Simulation summary

DFT (r2SCAN) run on CrB-type VB, uniaxial strain ε = -1.6% along [010] finished: density of states within about 0.2 eV of the Fermi energy = 0.281 states/eV per atom, Fermi velocity averaged over the Fermi surface = 4.090 10⁵ m/s, E_strain = 4.832 meV per atom, tension-positive uniaxial stress = -10.93 GPa
TM run on Al2PtPd (P4/mmm) finished: density of states within about 0.2 eV of the Fermi energy = 0.335 states/eV per atom, Fermi velocity averaged over the Fermi surface = 9.179 10⁵ m/s
LDA (VWN) run on HfAg5 (P4/mmm) finished: density of states within about 0.2 eV of the Fermi energy = 0.523 states/eV per atom
DFT (r2SCAN) run on CoPdAg2In (P3m1), +2.4% biaxial strain in the (0001) plane, other dimensions held finished: density of states within about 0.2 eV of the Fermi energy = 0.500 states/eV per atom, spin polarization P close to the Fermi level = -25.60 %, largest local magnetic moment (spin contribution) = 2.116 μB, E_strain = 13.90 meV per atom, avg. in-plane stress (+ = tension) = 4.764 GPa
AM05 run on Ti3AuN (P63/mmc, #194) finished: density of states within about 0.2 eV of the Fermi energy = 0.862 states/eV per atom
WC run on LaCuGa2Al4 (P4/mmm) finished: density of states within about 0.2 eV of the Fermi energy = 0.266 states/eV per atom
r2SCAN+rVV10 run on Ba2IrAuN (P4/mmm, #123) finished: density of states within about 0.2 eV of the Fermi energy = 0.371 states/eV per atom
optB88-vdW run on VCrIr3Fe3 (P-6m2, #187) (remark: doubtful) finished: density of states within about 0.2 eV of the Fermi energy = 0.992 states/eV per atom, spin polarization P close to the Fermi level = -16.14 %, largest local magnetic moment (spin contribution) = 2.005 μB
DFT (LDA) run on beta-MoGe2 (I4/mmm), -3.6% uniaxial strain along [100], other dimensions held finished: density of states within about 0.2 eV of the Fermi energy = 0.259 states/eV per atom, Fermi velocity averaged over the Fermi surface = 4.245 10⁵ m/s, E_strain = 22.16 meV per atom, tension-positive uniaxial stress = -13.89 GPa
BLYP run on W4Ni3 (P6/mmm, #191) finished: density of states within about 0.2 eV of the Fermi energy = 1.138 states/eV per atom
DFT-PBEsol run on SrMgZnGa2 (I-4m2, #119) finished: density of states within about 0.2 eV of the Fermi energy = 0.420 states/eV per atom
r2SCAN-L run on body-centered cubic Mo, uniaxial strain ε = +3% along [001] finished: density of states within about 0.2 eV of the Fermi energy = 0.643 states/eV per atom, Fermi velocity averaged over the Fermi surface = 7.553 10⁵ m/s, directionally averaged bare plasma frequency = 8.284 eV, in-plane Drude plasma frequency = 8.309 eV, c-axis unscreened plasma energy = 8.233 eV, ρ0λ averaged over transport directions = 6.255 10⁻¹⁶ Ω m² [experimental value: Mo (Im-3m): product of resistivity and mean free path = 7.7 10⁻¹⁶ Ω m² (film, 295 K, by Fuchs' model, Fuchs-Sondheimer fit of resistivity against thickness); unstrained Mo (Im-3m): plasma energy = 7.5 eV, plasma energy = 7.46 eV (Drude fit by eye to infrared optical constants)]